lead zinc tin selenide PbZnSnSe4 in I-4, +1% axial strain in the [001] direction | LDA | theoretical E_g^dir 1.104 eV
Zr-Ir-Au-Sn compound Zr2IrAuSn2 in R3m | GW (G0W0 from PBE) | theoretical E_g^dir 1.717 eV
Al4As3Sb in Cm | HSE06@PBE | theoretical E_g^dir 1.774 eV
hexagonal BN, +2.4% [11-20] uniaxial strain, lateral dimensions fixed | LDA | theoretical E_g^dir 3.236 eV; vs experiment: BN (hexagonal (layered), P63/mmc): smallest direct gap 6.42 eV (film, 300 K, photocurrent excitation spectroscopy)
SnSi3C4 in P3m1 | HSE06@PBE | theoretical E_g^dir 3.575 eV
ordered GeS0.5Se0.5 in Pmn21, at p = 1.5 GPa | HSE06 | theoretical E_g^dir 1.647 eV; vs experiment: GeS0.5Se0.5 (alloy, Pnma) at ambient pressure: smallest direct gap 1.38 eV (polarised absorption and photoreflectance)
ordered Si0.5Ge0.5 in Pm | HSE06@PBE | theoretical E_g^dir 0.857 eV
Hg2BrI in I4mm, +1% biaxial strain in the (110) plane | PBEsol | theoretical E_g^dir 2.146 eV
WPCl, 2D sheet, biaxially strained in plane by +4% | PBE | theoretical E_g^dir 0.519 eV
ordered Zr0.5Ti0.5O2 in P-4m2, at p = 2.5 GPa | r2SCAN0 | theoretical E_g^dir 5.051 eV; vs experiment: Zr0.5Ti0.5O2 (alloy, Pbcn) at ambient pressure: band gap 3.65 eV (diffuse reflectance at room temperature)
RbPb2I5 in I4/mcm, at 2 GPa | PBE+D3(BJ) | theoretical E_g^dir 1.919 eV
Cd3ZnS4 in P-43m | LAK | theoretical E_g^dir 2.206 eV